DFT results

As3Ga4P (space group No. 215)
functional: PBE
computed bandgap energy: 0.44 eV
measured: As3Ga4P (alloy, F-43m): band gap = 1.72 eV (film, photoluminescence)

AlAsGa4PSb3 (space group No. 1)
functional: HSE06@PBE
computed bandgap energy: 0.86 eV

B2NP (space group R3m)
functional: vdW-DF
computed bandgap energy: 0.59 eV

FeNiB2 (iron nickel boride), (010) film, ca. 7 Å thick, in the ordered crystal's own setting, outermost Fe sites occupied by Mn
functional: r²SCAN
computed bandgap energy: 0.00 eV

IrSbTe (100) (space group No. 29), 9.6 Å thick film
functional: HSE06@PBE
remark: doubtful: the step to a band edge, which was taken from another method's bands, may not hold here
computed bandgap energy: 0.52 eV

La2Sn intermetallic (space group No. 194)
functional: PBEsol
computed bandgap energy: 0.00 eV

rutile magnesium difluoride (101) (space group No. 136), 5.2 Å thick film
functional: HSE06@PBE
computed bandgap energy: 8.31 eV
measured: bulk MgF2 (P42/mnm): band gap = 12.2 eV

MgSn2O3 (magnesium tin oxide) (space group No. 11), (010) surface plane, 6.0 Å thick film
functional: PBE0@PBE
computed bandgap energy: 3.09 eV

Ga2BAl3As6 (space group P31m)
functional: HSE06@PBE
computed bandgap energy: 1.39 eV

B1 potassium bromide
functional: PBEsol
computed bandgap energy: 4.34 eV
measured: band gap = 7.3 eV (300 K)

alpha-quartz silicon(IV) oxide (0001), 9.1 Å thick film
functional: HSE06@PBE
computed bandgap energy: 5.73 eV
measured: bulk SiO2 (quartz, P3121): band gap = 9.0 eV (approximate)

rhombohedral moly disulfide, sheet, thickness of 2 layers
functional: optB86b-vdW
computed bandgap energy: 1.19 eV

GeBi2Te4 (space group R-3m), sheet, 1 layer
functional: rev-vdW-DF2
computed bandgap energy: 0.99 eV
measured: bulk GeBi2Te4 (R-3m): band gap = 0.23 eV

ZrVC2 (zirconium vanadium carbide) (space group No. 166), (10-10) surface plane, 5.4 Å thick film
functional: PBE
computed bandgap energy: 0.00 eV

GaAlO3 (space group R3c), (11-20) surface, 7.3 Å film
functional: HSE06@PBE
computed bandgap energy: 3.96 eV
measured: GaAlO3 (alloy, R-3c): band gap = 6.45 eV (film, XPS energy-loss onset)

HfO2 (space group P42/nmc), (100) surface, 8.9 Å film
functional: HSE06@PBE
computed bandgap energy: 4.88 eV
measured: bulk HfO2 (phase not stated): band gap = 5.5 eV